Calculated properties

formula & symmetry & method & magnetic moment [μB/atom] & expt. \\
\hline
cubic perovskite SrFeO$_3$ & - & DFT (PBE) & 0.69 & saturation moment per atom 0.7 μB (in a saturating field, 4 K, pulsed-field magnetization along [111]) \\
CsSbP$_2$S$_6$ & P2$_1$, No. 4 & r²SCAN+rVV10 & 0.00 & - \\